## ordered ZnSe0.5Te0.5 in P2, no. 3
HSE06@PBE results
theoretical band-gap energy: 1.29 eV
experiment: ZnSe0.5Te0.5 (alloy, F-43m): band gap 2.3 eV

## SiC in P-6m2
GFN1-xTB (tight binding) results
theoretical band-gap energy: 0.00 eV
experiment: SiC (hexagonal, P63mc): band gap 2.86 eV (single crystal)

## NbMoN2 in P-6m2, no. 187, keeping the HfMoN2 lattice
DFT-r2SCAN results
theoretical band-gap energy: 0.00 eV

## ZnAl2SnO6 in P-3m1, no. 164, +1% equibiaxial strain in (0001)
B3LYP results
theoretical band-gap energy: 0.34 eV

## LiIr in P-6m2, +4.5% shear strain between [0001] and [11-20]
DFT-PBE results
theoretical band-gap energy: 0.00 eV

## cubic strontium hafnate in Pm-3m, no. 221
GW (G0W0@PBE) results
theoretical band-gap energy: 5.42 eV
experiment: band gap 6.1 eV (cubic perovskite)

## TaNb2C3 in C2/m, C2/m order with 44% unlike pairs
DFT-r2SCAN results
theoretical band-gap energy: 0.00 eV

## AlNbO4 in P-4m2, at 12 GPa
DFT-PBE results
theoretical band-gap energy: 2.39 eV

## zinc aluminate spinel
HSE06@PBE results
theoretical band-gap energy: 5.68 eV

## rutile-type cobalt fluoride
DFT-HSE06 results
remark: not the ground state
theoretical band-gap energy: 4.95 eV

## LuCu5 in F-43m, +1% biaxial strain in the (001) plane
DFT-PBEsol results
theoretical band-gap energy: 0.00 eV

## CaCH2Se3Cl in C2/m, no. 12
DFT-r2SCAN results
theoretical band-gap energy: 0.00 eV

## ZrTe (zirconium monotelluride) in F-43m, no. 216
optB86b-vdW results
theoretical band-gap energy: 0.00 eV

## AuCuSn2 in Imm2, no. 44, +1% equibiaxial strain in (010)
DFT-PBEsol results
theoretical band-gap energy: 0.00 eV

## ordered GeS0.5Se0.5, two-dimensional structure
DFT-HSE06 results
theoretical band-gap energy: 1.43 eV

## MgMnBr4, sheet
DFT-PBEsol results
theoretical band-gap energy: 1.60 eV

## Rb2TaNbO6 in Pm
DFT-PBEsol results
theoretical band-gap energy: 2.03 eV

## 2H-aluminium phosphide, -2.4% equibiaxial strain in (11-20)
GW (G0W0@LDA) results
theoretical band-gap energy: 2.26 eV
experiment: unstrained AlP (F-43m): band gap 2.45 eV (300 K, indirect absorption edge)

## ordered Ba0.5Sr0.5ZrO3 in P4/mmm, no. 123, P4/mmm-ordered, unlike-pair fraction 33%
WC results
theoretical band-gap energy: 3.13 eV

## ilmenite-type magnesium metastannate in R-3, no. 148
DFT-HSE06 results
theoretical band-gap energy: 4.46 eV
experiment: MgSnO3 (phase not stated): optical gap 3.38 eV (film, direct allowed, spray-deposited from 1:1 Mg:Sn solution, annealed at 500 C, Tauc plot)

## cubic calcium titanium oxide
B3LYP results
theoretical band-gap energy: 3.61 eV
experiment: CaTiO3 (Pnma): band gap 3.5 eV (powder)

## anatase-type zirconium dioxide, keeping the SnO2 lattice
TASK results
theoretical band-gap energy: 5.11 eV
experiment: unstrained ZrO2 (P21/c): band gap 5.5 eV

## 2H-gallium antimonide, at 4 GPa
DFT-HSE06 results
theoretical band-gap energy: 0.91 eV
experiment: GaSb (P63mc): band gap 0.84 eV (nanostructure, monochromated valence EELS onset)

## ZrPb3S8, sheet
DFT-HSE06 results
theoretical band-gap energy: 0.69 eV

## MgH2 (magnesium hydride) in Imma, no. 74, Imma input geometry
WC results
theoretical band-gap energy: 3.10 eV

## SrMn2BiO6 in I4mm, no. 107, ferromagnetic order
DFT-HSE06 results
theoretical band-gap energy: 0.00 eV

## Ti2MoN3 in Immm, no. 71, at 8 GPa
DFT-r2SCAN results
theoretical band-gap energy: 0.00 eV

## ordered HfS0.5Se1.5 in P-3m1, no. 164, +2% equibiaxial strain in (0001)
DFT-r2SCAN results
theoretical band-gap energy: 0.82 eV
experiment: unstrained HfS0.5Se1.5 (alloy, P-3m1): band gap 1.35 eV (300 K, optical absorption edge)

## MnNi2Ge2 in Cmcm, no. 63, -3% equibiaxial strain in (100)
DFT (LDA) results
remark: doubtful
theoretical band-gap energy: 0.00 eV

## SbVN2Cl2, two-dimensional structure, biaxial strain ε_∥ = +1.6%
DFT (LDA) results
theoretical band-gap energy: 0.00 eV

## AgTlTe in Pnma, no. 62
DFT-PBE results
theoretical band-gap energy: 0.63 eV

## HfSiO4 in F-43m, -1% biaxial strain in the (111) plane
DFT (LDA) results
theoretical band-gap energy: 4.70 eV
experiment: unstrained HfSiO4 (amorphous): band gap 6.0 eV